First-principles data

## Cd4 Hg1 Te6 Zn1 in Pm, +2.25% strain applied along the [010] axis
DFT-r2SCAN results
lattice parameter along the a axis: 7.867 Å
b-axis length: 4.684 Å
length of lattice vector c: 11.19 Å
mass per unit volume: 5.966 g cm⁻³
avg. NN distance r$_{NN}$: 2.781 Å
smallest first-neighbour distance of tellurium: 2.659 Å

## Se3 Ta1 Te1 W1 in P3m1
vdW-DF results
DOS near E$_{F}$ (about ±0.2 eV): 0.470 states/eV per atom

## La1 Mg1 O4 Sc1 in I4mm, at the lattice parameters of MgLaLuO$_{4}$
DFT-PBEsol results
remark: doubtful
m$_{h}$* (harmonic average over directions): 1.850 m₀

## Bi1 O6 Pb1 Sr1 Ta1 in Amm2, Amm2 ordering, 0% unlike pairs
DFT-HSE06 results
calculated band gap: 1.0 eV

## Ta2CN in P-6m2
DFT-PBE results
remark: without LO-TO splitting
highest Γ-point phonon frequency: 668 cm⁻¹

## Al2 Ga3 N5 in I$\bar{4}$m2
DFT-PBE results
mass per unit volume: 4.892 g cm⁻³
avg. NN distance r$_{NN}$: 1.937 Å
lattice parameter along the a axis: 3.178 Å
length of lattice vector c: 22.40 Å
average nearest-neighbor distance at the 4-coordinate N site: 1.944 Å

## N2 Nb1 Ti1 in P4/mmm, +1% uniaxial deformation along [001], cell otherwise fixed
rev-vdW-DF2 results
calculated band gap: 0.0 eV

## O8 Si1 Sn3 in Immm, +1.5% biaxial strain parallel to (001)
rigid-ion Morse (force field) results
ΔE vs. the undeformed cell: 6.791 meV/atom
average in-plane normal stress (+ tensile, − compressive): 6.371 GPa

## CsCl-type ZrRu
PET-MAD-S 1.6 (machine-learned potential) results
average volume per atom: 17 Å³ per atom
experiment: volume 17.21 Å³/atom (diffraction)

## half-Heusler ScPdSb
DFT-PBE results
mass per unit volume: 6.987 g cm⁻³
avg. NN distance r$_{NN}$: 2.763 Å
lattice parameter along the a axis: 6.380 Å
average nearest-neighbor distance at the 8-coordinate Pd site: 2.763 Å

## Sc2Ti2O7 in C2/m
DFT-PBE results
remark: doubtful
m$_{h}$* (harmonic average over directions): 1.364 m₀

## Ge2 Pd6 Si1 in P$\bar{6}$2m
DFT-PBE results
lattice parameter along the a axis: 6.697 Å
length of lattice vector c: 3.489 Å
mass per unit volume: 9.949 g cm⁻³
avg. NN distance r$_{NN}$: 2.524 Å
smallest first-neighbour distance of silicon: 2.454 Å
longest Si bond length in the first coordination shell: 2.616 Å

## CoPtCu2Al8 in C222
MACE-MPA-0 (machine-learned potential) results
min. optical phonon freq. at Γ (imag. as negative): 70.67 cm⁻¹

## Co4 Ge3 Si1 in Pm
PET-OMat-S (machine-learned potential) results
remark: without LO-TO splitting
highest Γ-point phonon frequency: 372 cm⁻¹

## Ir1 O5 W1 in Amm2, +0.8% biaxial strain parallel to (001)
DFT-r2SCAN results
calculated band gap: 0.0 eV

## Na2Bi2Te3Se in Imm2
DFT-PBE results
average volume per atom: 32 Å³ per atom